{"compound": "TiRuCo2Si5", "space_group": "P3m1", "method": "DFT-r2SCAN", "formation energy [eV/atom]": -0.4}
{"compound": "Fe3Ru5", "space_group": "P2/m", "method": "MACE-MPA-0 (machine-learned potential)", "shear modulus (Hill average) [GPa]": 122.1, "Young's modulus (Hill average) [GPa]": 309.3, "highest zone-centre vibration of the computed cell [cm⁻¹]": 187.4, "Poisson's ratio (Hill average)": 0.267, "longitudinal speed of sound in a polycrystal [km/s]": 5.979, "transverse speed of sound in a polycrystal [km/s]": 3.373}
{"compound": "Sc5Ag4Al", "space_group": "P4/mmm", "system": "(100) in-plane biaxial strain of +1.5%", "method": "PET-OMat-S (machine-learned potential)", "volume [Å³/atom]": 20}
{"compound": "Cs2Au2HfSe4", "space_group": "C222", "method": "DFT-r2SCAN", "hole mass (harmonic mean over directions) [m_e]": 0.670, "shear modulus (Hill average) [GPa]": 15.08, "Young's modulus (Hill average) [GPa]": 38.20, "Poisson's ratio (Hill average)": 0.267, "longitudinal speed of sound in a polycrystal [km/s]": 2.632}
{"compound": "C4H5IN2O", "space_group": "P-1", "system": "(010) in-plane biaxial strain of -4.5%", "method": "r2SCAN+D3(BJ)-ATM", "electron effective mass [m_e]": 1.49}
{"compound": "Fe7Pt", "space_group": "I4/mmm", "method": "DFT-r2SCAN", "magnetic moment [μB/atom]": 2.5}
{"compound": "Sr2PtGe", "space_group": "R3m", "method": "MACE-MPA-0 (machine-learned potential)", "remark": "without LO-TO splitting", "highest zone-center phonon [cm-1]": 163}
{"compound": "Ge (germanium)", "space_group": "P6/mmm", "method": "HSE03", "calculated band gap [eV]": 0.0}
{"compound": "CaB2O4 (calcium metaborate)", "space_group": "Cccm", "measured": "CaB2O4 (Pccn): volume = 10.35 Å³/atom (diffraction)", "method": "DFT (LDA)", "volume [Å³/atom]": 9}
{"compound": "Ag2AlGaO4", "space_group": "P2/m", "method": "SCAN", "remark": "doubtful", "hole mass (harmonic mean over directions) [m_e]": 0.774}
{"compound": "Mg2Au2Ga", "space_group": "Immm", "method": "PET-OMat-S (machine-learned potential)", "remark": "without LO-TO splitting", "highest zone-center phonon [cm-1]": 257}
{"compound": "ZnS (zinc monosulfide)", "space_group": "P63mc", "system": "+2.25% axial strain in the [1-100] direction", "measured": "unstrained ZnS (sphalerite, F-43m): band gap = 3.6 eV", "method": "DFT-HSE06", "calculated band gap [eV]": 3.3}
{"compound": "chalcopyrite zinc silicon diphosphide", "measured": "electron mass = 0.11 m_e", "method": "N12", "electron effective mass [m_e]": 0.36}
{"compound": "Pb2As2S3Po2", "space_group": "P-3m1", "method": "r2SCAN+rVV10", "bulk modulus [GPa]": 44}
{"compound": "LuScNb2Si2", "space_group": "P21/m", "method": "DFT-HSE06", "calculated band gap [eV]": 0.0}
{"compound": "Ti2PBi", "space_group": "P63/mmc", "method": "DFT (LDA)", "volume [Å³/atom]": 18}
{"compound": "Ni3In", "space_group": "P63/mmc", "system": "-0.8% axial strain in the [0001] direction", "method": "DFT-PBEsol", "magnetic moment [μB/atom]": 0.1}
{"compound": "Ta3Fe", "space_group": "Pm-3n", "method": "DFT-PBEsol", "Poisson's ratio (Hill average)": 0.312, "longitudinal speed of sound in a polycrystal [km/s]": 4.822, "transverse speed of sound in a polycrystal [km/s]": 2.521, "elastic Debye temperature [K]": 334.3}
{"compound": "KSeO4", "space_group": "P-1", "method": "DFT-PBEsol", "shear modulus (Hill average) [GPa]": 8.66, "Young's modulus (Hill average) [GPa]": 22.15, "Poisson's ratio (Hill average)": 0.279, "longitudinal speed of sound in a polycrystal [km/s]": 3.132, "transverse speed of sound in a polycrystal [km/s]": 1.735}
{"compound": "Ca2Zn6SiGe", "space_group": "Amm2", "method": "SCAN", "density of states within about 0.2 eV of the Fermi level [states/eV per atom]": 0.259}
{"compound": "CClN", "space_group": "Pmmn", "system": "4.5 GPa", "method": "HSE06+D3", "calculated band gap [eV]": 6.5}
{"compound": "Mg2Mo4NiRh5", "space_group": "I4/mmm", "system": "(001) in-plane biaxial strain of +2%, no out-of-plane cell relaxation", "method": "DFT-r2SCAN", "mean distance to the nearest neighbour [Å]": 2.706, "shortest distance from Ni to its first shell of neighbours [Å]": 2.752, "longest distance from Ni to its first shell of neighbours [Å]": 2.839}
{"compound": "ScTi2As", "space_group": "Cmcm", "system": "at the lattice parameters of ScZr2As", "method": "DFT-PBEsol", "density of states within about 0.2 eV of the Fermi level [states/eV per atom]": 1.374, "shear modulus (Hill average) [GPa]": 41.72, "Young's modulus (Hill average) [GPa]": 100.2, "Poisson's ratio (Hill average)": 0.201, "longitudinal speed of sound in a polycrystal [km/s]": 5.030, "transverse speed of sound in a polycrystal [km/s]": 3.076}
{"compound": "LaCdPb", "space_group": "P63mc", "method": "DFT-PBEsol", "elastic constant C33 [GPa]": 70.00, "elastic constant C44 [GPa]": 37.69, "Poisson's ratio (Hill average)": 0.277, "longitudinal speed of sound in a polycrystal [km/s]": 3.175, "transverse speed of sound in a polycrystal [km/s]": 1.765, "elastic Debye temperature [K]": 193.4}